compound & symmetry & case & experimental value & functional & remark & result \\
\hline
Mg2ZnO3 & I4/mmm & -1.6% biaxial strain in the (001) plane & - & PBE0@PBE & - & calculated smallest direct gap 5.888 eV \\
ordered Mg$_{0.2}$Zn$_{0.8}$O & R3m & +1% biaxial strain in the (0001) plane, other dimensions held & Mg0.2Zn0.8O (alloy, wurtzite, P63mc): optical gap = 3.75 eV (film, 300 K, nominal composition, Mg fraction 0.1725 by EDX, Tauc plot of absorption) & DFT-PBEsol & - & calculated band gap 0.88 eV \\
Li2CoNiO4 & I-4m2 & - & - & DFT-PBEsol & - & energy of formation -1.41 eV/atom \\
Ba$_{2}$O$_{6}$RuSc & Fm$\bar{3}$m & - & ordered moment = 2.04 μB (for Ru, 3 K, neutron powder diffraction) & DFT-PBEsol & doubtful: the smearing may have much effect on the result & largest spin moment on one atom 1.707 μB \\
ordered Zn$_{0.5}$Hg$_{0.5}$S & P3m1 & - & - & MACE-MPA-0 (machine-learned potential) & - & volume 23.4 Å³/atom \\
O$_{8}$Si$_{3}$Ti & I$\bar{4}$2d & I212121 order & - & r2SCAN+D3(BJ)-ATM & - & volume 18.3 Å³/atom \\
rock-salt ScN & Fm-3m & +3% biaxial strain in the (111) plane & - & PET-MAD-S 1.6 (machine-learned potential) & - & energy relative to the unstrained cell 28.15 meV/atom; mean in-plane stress, positive in tension 12.68 GPa \\
Be2YN2Cl & P-6m2 & -0.8% biaxial strain in the (0001) plane & - & DFT-PBE & - & energy relative to the unstrained cell 1.840 meV/atom; mean in-plane stress, positive in tension -2.767 GPa \\
BaSr2Ti3O9 & P-3m1 & +2.25% biaxial strain in the (0001) plane & - & DFT-r2SCAN & - & volume 12.7 Å³/atom \\
HfZrSi4 & Amm2 & on the lattice of HfTiSi4 & - & DFT-PBE & - & density of states within about 0.2 eV of the Fermi level 0.197 states/eV per atom \\
AgY & Cmcm & - & - & DFT-r2SCAN & without LO-TO splitting & top optical phonon 147 cm-1 \\
Ni$_{2}$Pd & P6$_{3}$/mmc & at 2.5 GPa & - & DFT-PBEsol & - & volume 12.0 Å³/atom \\
NbS$_{2}$ & R3m & at 8 GPa & - & SCAN & doubtful: it includes the strain energy of another functional's geometry & enthalpy relative to the trigonal prismatic (2H) structure -6.34 meV/atom \\
Al$_{2}$CoCu & P4/mmm & - & - & LAK & - & density of states within about 0.2 eV of the Fermi level 0.347 states/eV per atom; mean Fermi velocity 5.842 10⁵ m/s; spin polarisation near the Fermi level -29.51 %; largest spin moment on one atom 0.937 μB \\
Al$_{2}$As$_{3}$In & P3m1 & - & - & DFT-HSE06 & - & calculated band gap 1.60 eV \\
CuNbO3 & R-3c & - & - & DFT-PBE & doubtful: it includes the strain energy of another functional's geometry & energy of formation -1.85 eV/atom \\